| formula | space group | case | functional | remark | cell volume per atom [Å³/atom] | lab value |
|---|---|---|---|---|---|---|
| Hf4 O4 Ti3 Zr1 | Cm, #8 | ε<sub>biax</sub> = -1.6% in the (010) plane | PBEsol | - | 13.7 | - |
| As1 Ga1 Pt5 | P4/mmm, #123 | - | rVV10 | - | 16.8 | - |
| stannite Ag2ZnSiSe4 | I-42m | -0.5% biaxial strain in the (001) plane | SevenNet-l3i5 (machine-learned potential) | - | 24.9 | - |
| C2 Cl6 Zn1 | P2<sub>1</sub>/c, #14 | pressurized to 2 GPa | HSE06+D3 | - | 22.3 | - |
| CF4 | C2/c | at 8 GPa | vdW-DF3-opt1 | - | 9.2 | - |
| Sb10 Te3 | R-3m, #166 | - | r²SCAN+D3(BJ) | - | 31.2 | volume 30.84 Å³/atom (293 K, diffraction) |
| Ag3 Mn2 | I4/mmm, #139 | - | r²SCAN | not the ground state | 16.7 | - |
| PbMoF6 | I4/m | - | LDA | - | 18.4 | - |